Compound; Space group; Case; Theory; Calculated smallest direct gap [eV]; measured
Ba3Y4O9; R3, rhombohedral; -; HSE; 4.930; band gap 5.59 eV (powder, diffuse reflectance)
Cd4Se3Te; Pmm2, orthorhombic; -; HSE; 1.286; -
α-NaFeO2-type SrHfN2; R-3m; +1% biaxial strain in the (0001) plane; SCAN; 1.179; -
CsRbHOCl; P1; +1.5% biaxial strain in the (001) plane, other dimensions held; GW (G₀W₀@HSE06); 6.072; -